Simulation summary

* cubic CaIn2O4 in No. 227: r²SCAN lattice thermal conductivity along the a axis at room temperature from the Boltzmann transport equation with r2SCAN 14.68 W m⁻¹ K⁻¹, lattice thermal cond. κ_latt ∥ b (T = 300 K, r2SCAN, Boltzmann eq.) 14.68 W m⁻¹ K⁻¹, c-axis lattice thermal conductivity at room temperature from the Boltzmann transport equation with r2SCAN 14.68 W m⁻¹ K⁻¹, phonon MFP at 50% of cumulative κ_L at room temperature from the Boltzmann transport equation with r2SCAN 145.2 nm, isotopically pure average lattice thermal conductivity at room temperature (r2SCAN, BTE) 14.71 W m⁻¹ K⁻¹, r2SCAN BTE 4ph share of heat-carrying phonon scattering at room temperature 3.6 %
* Li4Ge3SiO10 in P1: r²SCAN lattice thermal conductivity along the a axis at room temperature from the Boltzmann transport equation with r2SCAN 11.32 W m⁻¹ K⁻¹, lattice thermal cond. κ_latt ∥ b (T = 300 K, r2SCAN, Boltzmann eq.) 7.94 W m⁻¹ K⁻¹, c-axis lattice thermal conductivity at room temperature from the Boltzmann transport equation with r2SCAN 9.27 W m⁻¹ K⁻¹, phonon MFP at 50% of cumulative κ_L at room temperature from the Boltzmann transport equation with r2SCAN 89.6 nm, isotopically pure average lattice thermal conductivity at room temperature (r2SCAN, BTE) 9.56 W m⁻¹ K⁻¹, r2SCAN BTE 4ph share of heat-carrying phonon scattering at room temperature 11.0 %
* tetragonal Mn2P2Sr in No. 139: r²SCAN (remark: without scattering by spins) lattice thermal conductivity along the a axis at room temperature from the Boltzmann transport equation with r2SCAN 6.52 W m⁻¹ K⁻¹, lattice thermal cond. κ_latt ∥ b (T = 300 K, r2SCAN, Boltzmann eq.) 6.52 W m⁻¹ K⁻¹, c-axis lattice thermal conductivity at room temperature from the Boltzmann transport equation with r2SCAN 2.89 W m⁻¹ K⁻¹, isotopically pure average lattice thermal conductivity at room temperature (r2SCAN, BTE) 5.32 W m⁻¹ K⁻¹, lattice contribution to the thermal conductivity at room temperature, maximized over direction (Boltzmann equation, r2SCAN functional) 6.52 W m⁻¹ K⁻¹
* ZnInAsSe in R3m: r²SCAN lattice thermal conductivity along the a axis at room temperature from the Boltzmann transport equation with r2SCAN 8.98 W m⁻¹ K⁻¹, lattice thermal cond. κ_latt ∥ b (T = 300 K, r2SCAN, Boltzmann eq.) 8.98 W m⁻¹ K⁻¹, c-axis lattice thermal conductivity at room temperature from the Boltzmann transport equation with r2SCAN 9.24 W m⁻¹ K⁻¹, phonon MFP at 50% of cumulative κ_L at room temperature from the Boltzmann transport equation with r2SCAN 101.2 nm, isotopically pure average lattice thermal conductivity at room temperature (r2SCAN, BTE) 9.17 W m⁻¹ K⁻¹, r2SCAN BTE 4ph share of heat-carrying phonon scattering at room temperature 14.1 %
* orthorhombic AsPSiZn in No. 24: r²SCAN lattice thermal conductivity along the a axis at room temperature from the Boltzmann transport equation with r2SCAN 20.62 W m⁻¹ K⁻¹, lattice thermal cond. κ_latt ∥ b (T = 300 K, r2SCAN, Boltzmann eq.) 20.12 W m⁻¹ K⁻¹, c-axis lattice thermal conductivity at room temperature from the Boltzmann transport equation with r2SCAN 19.06 W m⁻¹ K⁻¹, phonon MFP at 50% of cumulative κ_L at room temperature from the Boltzmann transport equation with r2SCAN 302.5 nm, isotopically pure average lattice thermal conductivity at room temperature (r2SCAN, BTE) 20.62 W m⁻¹ K⁻¹, r2SCAN BTE 4ph share of heat-carrying phonon scattering at room temperature 6.4 %
* tetragonal Cd2MgSe4Zn in No. 82: r²SCAN+rVV10 lattice thermal conductivity along the a axis at room temperature from the Boltzmann transport equation with r2SCAN 5.21 W m⁻¹ K⁻¹, lattice thermal cond. κ_latt ∥ b (T = 300 K, r2SCAN, Boltzmann eq.) 5.21 W m⁻¹ K⁻¹, c-axis lattice thermal conductivity at room temperature from the Boltzmann transport equation with r2SCAN 4.80 W m⁻¹ K⁻¹, phonon MFP at 50% of cumulative κ_L at room temperature from the Boltzmann transport equation with r2SCAN 139.4 nm, isotopically pure average lattice thermal conductivity at room temperature (r2SCAN, BTE) 5.17 W m⁻¹ K⁻¹, r2SCAN BTE 4ph share of heat-carrying phonon scattering at room temperature 17.9 %
* Lu2O2(O2) in C2/m: r²SCAN lattice thermal conductivity along the a axis at room temperature from the Boltzmann transport equation with r2SCAN 22.47 W m⁻¹ K⁻¹, lattice thermal cond. κ_latt ∥ b (T = 300 K, r2SCAN, Boltzmann eq.) 21.74 W m⁻¹ K⁻¹, c-axis lattice thermal conductivity at room temperature from the Boltzmann transport equation with r2SCAN 18.13 W m⁻¹ K⁻¹, phonon MFP at 50% of cumulative κ_L at room temperature from the Boltzmann transport equation with r2SCAN 68.9 nm, isotopically pure average lattice thermal conductivity at room temperature (r2SCAN, BTE) 20.82 W m⁻¹ K⁻¹, r2SCAN BTE 4ph share of heat-carrying phonon scattering at room temperature 3.0 %
* orthorhombic BCaGaO4 in No. 37: r²SCAN lattice thermal conductivity along the a axis at room temperature from the Boltzmann transport equation with r2SCAN 3.16 W m⁻¹ K⁻¹, lattice thermal cond. κ_latt ∥ b (T = 300 K, r2SCAN, Boltzmann eq.) 2.90 W m⁻¹ K⁻¹, c-axis lattice thermal conductivity at room temperature from the Boltzmann transport equation with r2SCAN 3.90 W m⁻¹ K⁻¹, phonon MFP at 50% of cumulative κ_L at room temperature from the Boltzmann transport equation with r2SCAN 34.0 nm, isotopically pure average lattice thermal conductivity at room temperature (r2SCAN, BTE) 3.34 W m⁻¹ K⁻¹, r2SCAN BTE 4ph share of heat-carrying phonon scattering at room temperature 18.9 %
* orthorhombic Mg2OSe in No. 59: r²SCAN lattice thermal conductivity along the a axis at room temperature from the Boltzmann transport equation with r2SCAN 6.46 W m⁻¹ K⁻¹, lattice thermal cond. κ_latt ∥ b (T = 300 K, r2SCAN, Boltzmann eq.) 11.10 W m⁻¹ K⁻¹, c-axis lattice thermal conductivity at room temperature from the Boltzmann transport equation with r2SCAN 5.61 W m⁻¹ K⁻¹, phonon MFP at 50% of cumulative κ_L at room temperature from the Boltzmann transport equation with r2SCAN 15.1 nm, isotopically pure average lattice thermal conductivity at room temperature (r2SCAN, BTE) 7.96 W m⁻¹ K⁻¹, r2SCAN BTE 4ph share of heat-carrying phonon scattering at room temperature 8.5 %
* orthorhombic Cr2O4Si in No. 70: r²SCAN+rVV10 (remark: without scattering by spins) lattice thermal conductivity along the a axis at room temperature from the Boltzmann transport equation with r2SCAN 18.45 W m⁻¹ K⁻¹, lattice thermal cond. κ_latt ∥ b (T = 300 K, r2SCAN, Boltzmann eq.) 7.86 W m⁻¹ K⁻¹, c-axis lattice thermal conductivity at room temperature from the Boltzmann transport equation with r2SCAN 23.75 W m⁻¹ K⁻¹, isotopically pure average lattice thermal conductivity at room temperature (r2SCAN, BTE) 16.80 W m⁻¹ K⁻¹, lattice contribution to the thermal conductivity at room temperature, maximized over direction (Boltzmann equation, r2SCAN functional) 23.75 W m⁻¹ K⁻¹
* trigonal BaO6SiTe in No. 149: r²SCAN lattice thermal conductivity along the a axis at room temperature from the Boltzmann transport equation with r2SCAN 10.60 W m⁻¹ K⁻¹, lattice thermal cond. κ_latt ∥ b (T = 300 K, r2SCAN, Boltzmann eq.) 10.60 W m⁻¹ K⁻¹, c-axis lattice thermal conductivity at room temperature from the Boltzmann transport equation with r2SCAN 4.99 W m⁻¹ K⁻¹, phonon MFP at 50% of cumulative κ_L at room temperature from the Boltzmann transport equation with r2SCAN 28.0 nm, isotopically pure average lattice thermal conductivity at room temperature (r2SCAN, BTE) 8.84 W m⁻¹ K⁻¹, r2SCAN BTE 4ph share of heat-carrying phonon scattering at room temperature 5.0 %
* Cd4BeS5 in I-4: r²SCAN+rVV10 lattice thermal conductivity along the a axis at room temperature from the Boltzmann transport equation with r2SCAN 5.88 W m⁻¹ K⁻¹, lattice thermal cond. κ_latt ∥ b (T = 300 K, r2SCAN, Boltzmann eq.) 5.88 W m⁻¹ K⁻¹, c-axis lattice thermal conductivity at room temperature from the Boltzmann transport equation with r2SCAN 4.63 W m⁻¹ K⁻¹, phonon MFP at 50% of cumulative κ_L at room temperature from the Boltzmann transport equation with r2SCAN 185.0 nm, isotopically pure average lattice thermal conductivity at room temperature (r2SCAN, BTE) 5.56 W m⁻¹ K⁻¹, r2SCAN BTE 4ph share of heat-carrying phonon scattering at room temperature 13.9 %
* trigonal BiMn2O6 in No. 162: r²SCAN (remark: without scattering by electrons or spins; metallic, and in good metals electrons carry most of the heat; the lattice part leaves out scattering by electrons, so may be too high) lattice thermal conductivity along the a axis at room temperature from the Boltzmann transport equation with r2SCAN 9.93 W m⁻¹ K⁻¹, lattice thermal cond. κ_latt ∥ b (T = 300 K, r2SCAN, Boltzmann eq.) 9.93 W m⁻¹ K⁻¹, c-axis lattice thermal conductivity at room temperature from the Boltzmann transport equation with r2SCAN 6.46 W m⁻¹ K⁻¹, isotopically pure average lattice thermal conductivity at room temperature (r2SCAN, BTE) 8.78 W m⁻¹ K⁻¹, lattice contribution to the thermal conductivity at room temperature, maximized over direction (Boltzmann equation, r2SCAN functional) 9.93 W m⁻¹ K⁻¹
* Cu2InBSe4 in I-4: r²SCAN+rVV10 lattice thermal conductivity along the a axis at room temperature from the Boltzmann transport equation with r2SCAN 3.74 W m⁻¹ K⁻¹, lattice thermal cond. κ_latt ∥ b (T = 300 K, r2SCAN, Boltzmann eq.) 3.74 W m⁻¹ K⁻¹, c-axis lattice thermal conductivity at room temperature from the Boltzmann transport equation with r2SCAN 3.46 W m⁻¹ K⁻¹, phonon MFP at 50% of cumulative κ_L at room temperature from the Boltzmann transport equation with r2SCAN 70.7 nm, isotopically pure average lattice thermal conductivity at room temperature (r2SCAN, BTE) 3.72 W m⁻¹ K⁻¹, r2SCAN BTE 4ph share of heat-carrying phonon scattering at room temperature 10.9 %
* monoclinic Lu2O6W in No. 13: r²SCAN lattice thermal conductivity along the a axis at room temperature from the Boltzmann transport equation with r2SCAN 4.88 W m⁻¹ K⁻¹, lattice thermal cond. κ_latt ∥ b (T = 300 K, r2SCAN, Boltzmann eq.) 5.72 W m⁻¹ K⁻¹, c-axis lattice thermal conductivity at room temperature from the Boltzmann transport equation with r2SCAN 4.91 W m⁻¹ K⁻¹, phonon MFP at 50% of cumulative κ_L at room temperature from the Boltzmann transport equation with r2SCAN 51.2 nm, isotopically pure average lattice thermal conductivity at room temperature (r2SCAN, BTE) 5.10 W m⁻¹ K⁻¹, r2SCAN BTE 4ph share of heat-carrying phonon scattering at room temperature 4.0 %
* rhombohedral N3SnSr3 in No. 148: r²SCAN lattice thermal conductivity along the a axis at room temperature from the Boltzmann transport equation with r2SCAN 3.64 W m⁻¹ K⁻¹, lattice thermal cond. κ_latt ∥ b (T = 300 K, r2SCAN, Boltzmann eq.) 3.64 W m⁻¹ K⁻¹, c-axis lattice thermal conductivity at room temperature from the Boltzmann transport equation with r2SCAN 3.14 W m⁻¹ K⁻¹, phonon MFP at 50% of cumulative κ_L at room temperature from the Boltzmann transport equation with r2SCAN 50.9 nm, isotopically pure average lattice thermal conductivity at room temperature (r2SCAN, BTE) 3.49 W m⁻¹ K⁻¹, r2SCAN BTE 4ph share of heat-carrying phonon scattering at room temperature 7.2 %
* trigonal HgS2Zn in No. 156: r²SCAN lattice thermal conductivity along the a axis at room temperature from the Boltzmann transport equation with r2SCAN 2.30 W m⁻¹ K⁻¹, lattice thermal cond. κ_latt ∥ b (T = 300 K, r2SCAN, Boltzmann eq.) 2.30 W m⁻¹ K⁻¹, c-axis lattice thermal conductivity at room temperature from the Boltzmann transport equation with r2SCAN 1.44 W m⁻¹ K⁻¹, phonon MFP at 50% of cumulative κ_L at room temperature from the Boltzmann transport equation with r2SCAN 11.5 nm, isotopically pure average lattice thermal conductivity at room temperature (r2SCAN, BTE) 2.05 W m⁻¹ K⁻¹, r2SCAN BTE 4ph share of heat-carrying phonon scattering at room temperature 30.0 %
* trigonal MgO8Zn7 in No. 156: r²SCAN lattice thermal conductivity along the a axis at room temperature from the Boltzmann transport equation with r2SCAN 27.34 W m⁻¹ K⁻¹, lattice thermal cond. κ_latt ∥ b (T = 300 K, r2SCAN, Boltzmann eq.) 27.34 W m⁻¹ K⁻¹, c-axis lattice thermal conductivity at room temperature from the Boltzmann transport equation with r2SCAN 32.36 W m⁻¹ K⁻¹, phonon MFP at 50% of cumulative κ_L at room temperature from the Boltzmann transport equation with r2SCAN 152.1 nm, isotopically pure average lattice thermal conductivity at room temperature (r2SCAN, BTE) 31.38 W m⁻¹ K⁻¹, r2SCAN BTE 4ph share of heat-carrying phonon scattering at room temperature 9.5 %
* KPb in I41/acd: r²SCAN lattice thermal conductivity along the a axis at room temperature from the Boltzmann transport equation with r2SCAN 0.34 W m⁻¹ K⁻¹, lattice thermal cond. κ_latt ∥ b (T = 300 K, r2SCAN, Boltzmann eq.) 0.34 W m⁻¹ K⁻¹, c-axis lattice thermal conductivity at room temperature from the Boltzmann transport equation with r2SCAN 0.33 W m⁻¹ K⁻¹, phonon MFP at 50% of cumulative κ_L at room temperature from the Boltzmann transport equation with r2SCAN 25.2 nm, isotopically pure average lattice thermal conductivity at room temperature (r2SCAN, BTE) 0.34 W m⁻¹ K⁻¹, r2SCAN BTE 4ph share of heat-carrying phonon scattering at room temperature 11.8 %
* orthorhombic P2S6Tl2 in No. 71: r²SCAN+rVV10 lattice thermal conductivity along the a axis at room temperature from the Boltzmann transport equation with r2SCAN 0.53 W m⁻¹ K⁻¹, lattice thermal cond. κ_latt ∥ b (T = 300 K, r2SCAN, Boltzmann eq.) 0.37 W m⁻¹ K⁻¹, c-axis lattice thermal conductivity at room temperature from the Boltzmann transport equation with r2SCAN 0.49 W m⁻¹ K⁻¹, phonon MFP at 50% of cumulative κ_L at room temperature from the Boltzmann transport equation with r2SCAN 4.9 nm, isotopically pure average lattice thermal conductivity at room temperature (r2SCAN, BTE) 0.47 W m⁻¹ K⁻¹, r2SCAN BTE 4ph share of heat-carrying phonon scattering at room temperature 33.3 %
* MgScAlO4 in R3m: r²SCAN lattice thermal conductivity along the a axis at room temperature from the Boltzmann transport equation with r2SCAN 25.94 W m⁻¹ K⁻¹, lattice thermal cond. κ_latt ∥ b (T = 300 K, r2SCAN, Boltzmann eq.) 25.94 W m⁻¹ K⁻¹, c-axis lattice thermal conductivity at room temperature from the Boltzmann transport equation with r2SCAN 18.04 W m⁻¹ K⁻¹, phonon MFP at 50% of cumulative κ_L at room temperature from the Boltzmann transport equation with r2SCAN 79.8 nm, isotopically pure average lattice thermal conductivity at room temperature (r2SCAN, BTE) 23.45 W m⁻¹ K⁻¹, r2SCAN BTE 4ph share of heat-carrying phonon scattering at room temperature 5.8 % [observed: MgScAlO4 (R-3m): thermal conductivity = 4.2 W/(m K) (295 K, laser flash); MgScAlO4 (R-3m): thermal conductivity = 6.2 W/(m K) (295 K, dc heated bar)]
* trigonal GeMgO6Te in No. 163: r²SCAN lattice thermal conductivity along the a axis at room temperature from the Boltzmann transport equation with r2SCAN 14.70 W m⁻¹ K⁻¹, lattice thermal cond. κ_latt ∥ b (T = 300 K, r2SCAN, Boltzmann eq.) 14.70 W m⁻¹ K⁻¹, c-axis lattice thermal conductivity at room temperature from the Boltzmann transport equation with r2SCAN 6.35 W m⁻¹ K⁻¹, phonon MFP at 50% of cumulative κ_L at room temperature from the Boltzmann transport equation with r2SCAN 44.3 nm, isotopically pure average lattice thermal conductivity at room temperature (r2SCAN, BTE) 12.32 W m⁻¹ K⁻¹, r2SCAN BTE 4ph share of heat-carrying phonon scattering at room temperature 3.4 %
* B2O3-I: r²SCAN lattice thermal conductivity along the a axis at room temperature from the Boltzmann transport equation with r2SCAN 11.12 W m⁻¹ K⁻¹, lattice thermal cond. κ_latt ∥ b (T = 300 K, r2SCAN, Boltzmann eq.) 11.12 W m⁻¹ K⁻¹, c-axis lattice thermal conductivity at room temperature from the Boltzmann transport equation with r2SCAN 5.11 W m⁻¹ K⁻¹, phonon MFP at 50% of cumulative κ_L at room temperature from the Boltzmann transport equation with r2SCAN 14.0 nm, isotopically pure average lattice thermal conductivity at room temperature (r2SCAN, BTE) 9.45 W m⁻¹ K⁻¹, r2SCAN BTE 4ph share of heat-carrying phonon scattering at room temperature 13.2 % [observed: B2O3 (amorphous): thermal conductivity = 0.58 W/(m K) (300 K)]
* tetragonal AlCuTe2 in No. 122: r²SCAN lattice thermal conductivity along the a axis at room temperature from the Boltzmann transport equation with r2SCAN 9.80 W m⁻¹ K⁻¹, lattice thermal cond. κ_latt ∥ b (T = 300 K, r2SCAN, Boltzmann eq.) 9.80 W m⁻¹ K⁻¹, c-axis lattice thermal conductivity at room temperature from the Boltzmann transport equation with r2SCAN 9.70 W m⁻¹ K⁻¹, phonon MFP at 50% of cumulative κ_L at room temperature from the Boltzmann transport equation with r2SCAN 149.8 nm, isotopically pure average lattice thermal conductivity at room temperature (r2SCAN, BTE) 10.00 W m⁻¹ K⁻¹, r2SCAN BTE 4ph share of heat-carrying phonon scattering at room temperature 16.0 % [observed: thermal conductivity = 0.032 W/(cm K) (chalcopyrite), thermal conductivity = 3.25 W/(m K) (chalcopyrite)]